We ran HSE06 hybrid DFT on Hf1 O10 Ta2 W1 (P4mm, #99) (shear strain of +1.8% between the [110] and [001] directions) and found that its average nearest-neighbor distance ⟨d_NN⟩ is 1.841 Å, its shortest bond length from Ta to its first coordination sphere is 1.801 Å and its first-shell Ta bond distance (max.) is 1.900 Å.

When Al4 As1 In1 P4 (R3m, #160) is calculated with vdW-DF-C09 (remark: doubtful: it includes the strain energy of another functional's geometry), the ΔE_f is -0.47 eV per atom.

We ran r2SCAN meta-GGA on Al4 Cd1 P4 Te1 (R3m, #160) (under uniaxial strain of -2% in the [11-20] direction) and found that its lowest zone-center optical phonon frequency (negative if imaginary) is 30.81 cm-1.

We ran r2SCAN meta-GGA on hexagonal BaF2 and found that its density is 5.799 g/cm³, its average nearest-neighbor distance ⟨d_NN⟩ is 2.676 Å, its a is 4.400 Å, its length of lattice vector c is 5.989 Å and its minimum distance from Ba to any other atom is 2.540 Å. Experiment gives BaF2 (fluorite, Fm-3m) a density of 4.83 g/cm³.

We ran r2SCAN meta-GGA on Ca2 Cu1 O3 (Immm, #71) (under biaxial strain of -2% in the (100) plane) and found that its lowest zone-center optical phonon frequency (negative if imaginary) is 172.7 cm-1.

When Al3 In2 P4 Sb1 (P1, #1) is calculated with HSE06 hybrid DFT, the mean atomic volume is 24.0 A^3/atom.

When Cd1 Ru2 Sc3 (P4/mmm, #123) is calculated with PBEsol+SOC (remark: doubtful: it includes the strain energy of another functional's geometry), the ΔE_f is -0.50 eV per atom.

We ran HSEsol on PdAg4Sn (C2/m) and found that its mean atomic volume is 17.1 A^3/atom.

When Ga1 K1 O2 (P63/mmc, #194) is calculated with DFT-LDA, the G_H is 68.45 GPa, the polycrystalline Young's modulus (Hill) is 175.3 GPa, the c11 is 240.4 GPa, the c12 is 107.5 GPa and the c13 is 60.88 GPa.

When As1 B2 In2 P3 (P-4m2, #115) is calculated with r2SCAN meta-GGA (remark: without LO-TO splitting), the highest optical phonon frequency at Γ is 641 cm-1.

We ran DFT (PBEsol) on In1 Li2 Na1 P2 (P-3m1, #164) (remark: without LO-TO splitting) and found that its highest optical phonon frequency at Γ is 458 cm-1.

When Al3 As2 P1 (Cmc21, #36) is calculated with GFN1-xTB (tight binding), the lowest zone-center optical phonon frequency (negative if imaginary) is 55.90 cm-1.

When KSrP (R-3m) is calculated with evGW@r2SCAN, the calculated E_g^dir is 1.841 eV.

We ran DFT (PBEsol) on As1 Cd3 Cl1 I2 (Pm, #6) and found that its orientationally averaged effective hole mass (harmonic average) is 0.229 m_0, its G_H is 6.79 GPa, its polycrystalline Young's modulus (Hill) is 18.33 GPa, its ν_VRH is 0.349 and its aggregate compressional wave velocity V_P is 2.461 km s⁻¹.

We ran HSE06 hybrid DFT on hexagonal BN (+3.6% uniaxial deformation along [1-100], cell otherwise fixed) and found that its calculated E_g^dir is 5.745 eV. In experiments on BN (hexagonal (layered), P63/mmc), the smallest direct gap is 6.42 eV (film, 300 K, photocurrent excitation spectroscopy).

We ran r2SCAN meta-GGA on Ag3 Ni3 Sn2 (P-6m2, #187) and found that its mean atomic volume is 15.6 A^3/atom.

When Ba1 Br1 Cl1 H1 (Pm, #6) ((001) in-plane biaxial strain of +1%, no out-of-plane cell relaxation) is calculated with sX-LDA, the calculated energy gap is 5.66 eV.

We ran SG4 on Ge2 Mo1 Ru3 (P4/mmm, #123) and found that its calculated energy gap is 0.00 eV.

We ran r2SCAN meta-GGA on C1 N3 Nb2 Ti2 (Pm, #6) (remark: doubtful) and found that its electron-phonon coupling strength λ is 1.111 and its 300 K electron mean free path is 1.500 nm.

We ran SevenNet-l3i5 (machine-learned potential) on MgCu5 (P-62m) and found that its incompressibility is 112 GPa.

We ran vdW-DF-cx on Cd3 Te5 Zn2 (R3m, #160) (+3% uniaxial deformation along [11-20], cell otherwise fixed) and found that its calculated E_g^dir is 0.480 eV. As measured, Zn0.40Cd0.60Te (alloy, F-43m) has a band gap of 1.84 eV (film, 4.5 K, exciton photoluminescence plus binding energy).

When InScAl3N5 (R3m) (-2.4% uniaxial strain along [0001]) is calculated with DFT (PBEsol) (remark: without LO-TO splitting), the highest optical phonon frequency at Γ is 825 cm-1.

When O1 Sn1 (Pmn21, #31) (under biaxial strain of +1% in the (001) plane) is calculated with r2SCAN+rVV10, the mean atomic volume is 19.1 A^3/atom. Experimentally, unstrained O1 Sn1 (P4/nmm) has a volume of 18.13 Å³/atom (296 K, diffraction).

When Ag2 Hf1 Hg1 S1 Te3 (Cm, #8) is calculated with r2SCAN meta-GGA, the ΔE_f is -0.44 eV per atom.